DFT results

Calculations on a sheet of GST124 (+1% uniaxial strain in its plane, at right angles to a shortest lattice vector, other dimensions held) with r²SCAN (remark: doubtful) yield an ionization energy of 4.69 eV.

With GW (G₀W₀@PBE), we obtain for zinc-blende SiGe [F-43m] a calculated band gap of 1.05 eV. Measurements on Si0.5Ge0.5 (alloy, amorphous) find an optical gap of 1.43 eV (film, hydrogenated a-Si,Ge:H, about 50 at.% Ge, magnetron sputtered, Tauc plot).

Calculations on TaWO4 [P-6m2] with rev-vdW-DF2 yield a density of 9.881 g/cm³, a mean distance to the nearest neighbour of 2.066 Å, a lattice constant a of 2.901 Å, a lattice constant c of 9.887 Å and a mean distance from the O site to its 3 nearest neighbours of 2.066 Å.

With PBE+U, we obtain for Rb2Co2As2O7 [Imm2] a formation energy of -1.64 eV per atom.

Calculations on NaAuC2N2 [R-3, No. 148] (at 10 GPa) with SevenNet-l3i5 (machine-learned potential) yield a volume of 13.9 Å³ per atom.

Calculations on TiWNb3Ru5 [Pm] with r²SCAN yield a formation energy of -0.32 eV per atom.

Calculations on ordered W0.5Mo0.5Se2 [Pmmn, No. 59] (+0.5% biaxial strain in the (010) plane) with PBE+D3(BJ) yield a calculated band gap of 0.78 eV. Experiment gives W0.5Mo0.5Se2 (monolayer, P63/mmc) an optical gap of 1.65 eV (monolayer, 12 K, photoluminescence).

Calculations on CsRbHfCl6 [F-43m] with SevenNet-l3i5 (machine-learned potential) yield a volume of 33.1 Å³ per atom.

With GGA-PBEsol, we obtain for ordered AlP0.2As0.8 [R3m, No. 160] (+0.5% biaxial strain in the (0001) plane) a lowest optical phonon at the zone centre (negative if imaginary) of 51.76 cm⁻¹, a mean electronic relative permittivity of 9.327 and a long-wavelength refractive index (mean over directions) of 3.054.

With r²SCAN, we obtain for KCoMnO4 [Pmmn, No. 59] a largest spin moment on one atom of 2.940 μB.

With PBEsol+D3, we obtain for ordered Cd0.5Zn0.5S0.5Se0.5 [P3m1, No. 156] (+1.5% biaxial strain in the (0001) plane) an electron effective mass of 0.10 electron masses.

Calculations on 4H-silicon carbide (-1% biaxial strain in the (10-10) plane) with GGA-PBEsol yield a hole mass (harmonic mean over directions) of 0.635 m_e, an energy relative to the unstrained cell of 4.092 meV/atom and a mean in-plane stress, positive in tension of -5.663 GPa. When unstrained SiC (4H, P63mc) is measured, the hole mass is 1 m_e (density-of-states).

With r²SCAN, we obtain for ordered Ba0.5Sr0.5ZrO3 [P4/mmm, No. 123] a volume of 14.6 Å³ per atom.

With GGA-PBEsol, we obtain for ordered Na0.5Li0.5S [P3m1, No. 156] (-1.5% biaxial strain in the (0001) plane) a calculated smallest direct gap of 1.009 eV.

Calculations on Pb2Hg2SeTe3 [Cm] with GGA-PBE yield a lattice constant a of 16.09 Å, a lattice constant b of 4.585 Å, a lattice constant c of 7.944 Å, a density of 7.338 g/cm³, a mean distance to the nearest neighbour of 2.847 Å and a β of the conventional cell of 99.34 °.

Calculations on wurtzite boron nitride with vdW-DF-C09 yield a formation energy of -1.66 eV per atom. In experiments on BN (P63mc), the formation enthalpy is -262 kJ/mol (w-BN (wurtzitic), 298 K, derived from measured w-BN to h-BN transformation enthalpy, differential scanning calorimetry).